{"formula": "Bi2O3", "sg": "R3", "xc": "r²SCAN", "atomic volume [Å³ per atom]": 19.0, "experiment": "Bi2O3 (P-421c): volume = 16.88 Å³/atom (diffraction)"}
{"formula": "α-quartz GeO₂", "sg": "P3₁21, no. 152", "xc": "r²SCAN", "atomic volume [Å³ per atom]": 13.6, "experiment": "volume = 13.54 Å³/atom (298 K, diffraction)"}
{"formula": "TiMo₃Sn₂", "sg": "P3m1, no. 156", "xc": "r²SCAN", "atomic volume [Å³ per atom]": 21.4}
{"formula": "CaNdCo2", "sg": "R3m", "xc": "r²SCAN", "atomic volume [Å³ per atom]": 25.1}
{"formula": "Ni₅PdO₈", "sg": "Pmmm, no. 47", "xc": "r²SCAN", "atomic volume [Å³ per atom]": 10.2}
{"formula": "Mn2FeIr", "sg": "P4/mmm", "xc": "r²SCAN", "atomic volume [Å³ per atom]": 13.2}
{"formula": "NaTiSi2O6", "sg": "C2/c", "xc": "r²SCAN", "atomic volume [Å³ per atom]": 11.0, "experiment": "volume = 10.93 Å³/atom (200 K, diffraction)"}
{"formula": "LaTi₇O₁₂", "sg": "Cc, no. 9", "xc": "r²SCAN+U", "atomic volume [Å³ per atom]": 11.7}
{"formula": "NbMn2", "sg": "P63/mmc", "xc": "r²SCAN+rVV10", "atomic volume [Å³ per atom]": 14.5}
{"formula": "ThC", "sg": "R3̄m, no. 166", "xc": "r²SCAN", "atomic volume [Å³ per atom]": 19.1, "experiment": "ThC (Fm-3m): volume = 24.46 Å³/atom (diffraction)"}
{"formula": "CuTiMoS₄", "sg": "Imma, no. 74", "xc": "r²SCAN", "atomic volume [Å³ per atom]": 17.9}
{"formula": "HfAl₄GeSb", "sg": "Pm, no. 6", "case": "nonmagnetic calculation", "xc": "r²SCAN", "atomic volume [Å³ per atom]": 21.8}